{"compound": "CePd₂Al₈", "space_group": "C2/m", "method": "r²SCAN", "Ce 5d orbital occupancy per atom": 2.5, "centroid of the occupied Ce 5d PDOS (EF = 0) [eV]": -2.59, "Ce 4f orbital occupancy per atom": 1.2, "centroid of the occupied Ce 4f PDOS (EF = 0) [eV]": -0.37, "Pd 4d orbital occupancy per atom": 9.3, "centroid of the occupied Pd 4d PDOS (EF = 0) [eV]": -4.55}
{"compound": "Sc5PtZn4", "space_group": "P4/mmm", "method": "r²SCAN", "bare plasma frequency ωpl [eV]": 4.27, "√⟨v_F²⟩ [×10⁵ m/s]": 4.41, "figure of merit ρ0λ [×10⁻¹⁶ Ω m²]": 12.9, "lowest plasma frequency ωp [eV]": 3.68, "highest plasma frequency ωp in any direction [eV]": 4.53, "resistivity × MFP along the best axis [×10⁻¹⁶ Ω m²]": 11.6}
{"compound": "LaGaPo₂", "space_group": "R3̄m", "method": "r2SCAN shifted to the HSE06 gap+SOC", "ordinary index no at 589 nm (E ⊥ c)": 4.88, "real part of the refractive index for E ∥ c at 589 nm": 4.95}
{"compound": "Sr₂GaNbO₆", "space_group": "Fm3̄m", "method": "HSE", "theoretical smallest direct gap [eV]": 4.86, "theoretical band gap including spin-orbit coupling [eV]": 4.82, "experiment": "Sr2GaNbO6 (I4/m): band gap = 3.8 eV (powder, diffuse reflectance)"}
{"compound": "RbHgSnTe₃", "space_group": "Cmcm", "method": "r2SCAN+rVV10", "reflectivity for light of wavelength 450 nm [%]": 35, "reflectivity for light of wavelength 550 nm [%]": 37, "reflectivity for light of wavelength 633 nm [%]": 34, "reflectivity for light of wavelength 650 nm [%]": 33}
{"compound": "Y₂RuB₆", "space_group": "Pbam", "method": "r²SCAN", "E_form [eV atom⁻¹]": -0.73}
{"compound": "Sc₃ZrFe", "space_group": "Pnma", "method": "r²SCAN", "Sc 3d orbital occupancy per atom": 1.9, "centroid of the occupied Sc 3d PDOS (EF = 0) [eV]": -1.33, "Zr 4d orbital occupancy per atom": 3.2, "centroid of the occupied Zr 4d PDOS (EF = 0) [eV]": -1.35, "Fe 3d orbital occupancy per atom": 7.0, "centroid of the occupied Fe 3d PDOS (EF = 0) [eV]": -1.55}
{"compound": "scheelite-type CaCrO₄", "method": "r²SCAN", "Cr 3d orbital occupancy per atom": 3.9, "Cr 3d-band center vs. VBM (occupied states) [eV]": -3.83, "O 2p orbital occupancy per atom": 4.8, "O 2p-band center vs. VBM (occupied states) [eV]": -2.21}
{"compound": "TlBa3RhO6", "space_group": "R-3c", "method": "r²SCAN", "splitting of the top two valence bands [eV]": 0.00}
{"compound": "La₂MnAgC", "space_group": "P4/mmm", "method": "r²SCAN", "unscreened intraband plasma energy [eV]": 2.78, "minimum unscreened plasma energy over polarizations [eV]": 2.19, "lowest plasmon energy [eV]": 10.98, "solar energy absorption of an opaque layer [%]": 49, "luminous transmittance T_lum for a 10 nm thin film [%]": 32, "width of the energy range where the principal components of Re ε differ in sign [eV]": 0.00}
{"compound": "YAsTe", "space_group": "Pnma", "method": "r2SCAN+rVV10", "Y-site Vzz [×10²¹ V/m²]": -0.58, "EFG asymmetry parameter η at the Y site": 0.52, "As-site Vzz [×10²¹ V/m²]": -27.8, "EFG asymmetry parameter η at the As site": 0.35, "magnitude of e²qQ/h at the As site [MHz]": 209, "highest As NQR frequency [MHz]": 107}
{"compound": "Ca₂AlRuO₆", "space_group": "C2/m", "method": "r²SCAN", "ratio of bulk to shear moduli (K/G)": 2.18, "longitudinal speed of sound [km s⁻¹]": 8.10, "shear wave velocity [km s⁻¹]": 4.32, "mean sound velocity vm [km s⁻¹]": 4.83, "Debye temperature (ΘD) [K]": 652, "minimum lattice contribution to the thermal conductivity [W m⁻¹ K⁻¹]": 1.9}